Calculated properties

Compound, Space group, Case, expt., Method, Remark, top zone-centre optical mode [1/cm]
InAl5N5Sb, P3m1, -, -, GGA-PBEsol, without LO-TO splitting, 836
PtAu2NiSi4, Pm, -, -, MACE-MPA-0 (machine-learned potential), without LO-TO splitting, 350
ZnAl, R-3m, cell parameters taken from CdAl, -, r²SCAN, without LO-TO splitting, 87
YInGaSb3, C2/m, -, -, PET-OMat-S (machine-learned potential), without LO-TO splitting, 171
portlandite CaH2O2, -, (0001)-plane biaxial strain: +1.5%, "unstrained CaH2O2 (brucite type, P-3m1): highest zone-centre phonon = 3645 cm⁻¹ (powder, infrared spectroscopy)", PBE+D3(BJ), without LO-TO splitting, 3717
CsCl-type MgAg, -, -, -, GGA-PBEsol, without LO-TO splitting, 221
ordered In0.5Ga0.5Sb, P3m1, -, -, LDA, without LO-TO splitting, 212
rock-salt InN, Fm-3m, -, "InN (F-43m): highest zone-centre phonon = 457 cm⁻¹ (film, Raman scattering)", PET-MAD-S 1.6 (machine-learned potential), without LO-TO splitting, 285